compound, symmetry, measured, theory, volume [A^3/atom]
Sr2SnSe5, P21212, "volume = 26.99 Å³/atom (293 K, diffraction)", PBE, 28.1
delta′-LiAl3, -, -, r2SCAN, 16.0
CaB6, Pm-3m, volume = 10.17 Å³/atom (diffraction), r2SCANh, 10.1
NaH, Fm-3m, volume = 14.53 Å³/atom (diffraction), vdW-DF2, 13.9
otavite (CdCO3), R-3c, volume = 11.39 Å³/atom (diffraction), PBE+D3, 11.7
GdScO3, Pnma, volume = 12.47 Å³/atom (diffraction), PBE0, 12.5
monoclinic CuO, C2/c, volume = 10.13 Å³/atom (diffraction), LAK, 11.3
Ti3O5(OH)2, C2/m, "volume = 11.31 Å³/atom (300 K, diffraction)", MS2, 11.7
cubic ThO2, -, volume = 14.57 Å³/atom (diffraction), RPBE, 15.0
YbCl2, Pbca, volume = 25.61 Å³/atom (diffraction), r2SCAN, 24.6
Hf3Ge2, P4/mbm, -, BEEF-vdW, 19.0
K2B4O7, P-1, volume = 11.92 Å³/atom (diffraction), PBE+D3, 12.1
filled skutterudite EuOs4Sb12, -, -, LAK, 25.4
LaCuOS, P4/nmm, volume = 17.00 Å³/atom (diffraction), SCAN, 16.7
SrMgSnSe4, Fdd2, "volume = 28.47 Å³/atom (293 K, diffraction)", SCAN, 28.8
defect chalcopyrite HgGa2Se4, -, -, SCAN, 25.9
PdPb2, I4/mcm, volume = 22.95 Å³/atom (diffraction), rev-vdW-DF2, 23.8
CuP2, P21/c, volume = 16.14 Å³/atom (diffraction), MS2, 15.8
BaV6O11, P63/mmc, -, LDA, 10.0
antifluorite Na2Te, -, volume = 32.42 Å³/atom (diffraction), vdW-DF2, 33.5
BaSrTi2O6, Fm-3m, -, HSE06, 12.2
NaCl-type RbH, -, volume = 27.50 Å³/atom (diffraction), HSE06, 27.3
TmAu3, Pmmn, volume = 18.83 Å³/atom (diffraction), MS2, 18.5
C15 ZrMo2, Fd-3m, volume = 18.20 Å³/atom (diffraction), PBE+D3, 17.8
Nd2Ti2O7, P21, volume = 12.25 Å³/atom (diffraction), LDA, 11.9
zinc-blende CuF, -, -, revPBE, 15.2
La2S3, Pnma, volume = 25.78 Å³/atom (diffraction), vdW-DF3-opt2, 24.6
Rb, Im-3m, "volume = 88.23 Å³/atom (77 K, diffraction)", vdW-DF-cx, 89.0
B19 TiPd, Pmma, TiPd (Pm-3m): volume = 16.08 Å³/atom (diffraction), SCAN, 15.3
Ca4GdO(BO3)3, Cm, volume = 12.49 Å³/atom (diffraction), LDA, 11.9
CeSi, Pnma, volume = 24.42 Å³/atom (diffraction), "MACE-MPA-0 (a learned potential that was trained on PBE), at its own relaxed structure and not DFT's", 23.0
Na5Al3F14, P4/mnc, volume = 11.63 Å³/atom (diffraction), B3LYP, 11.9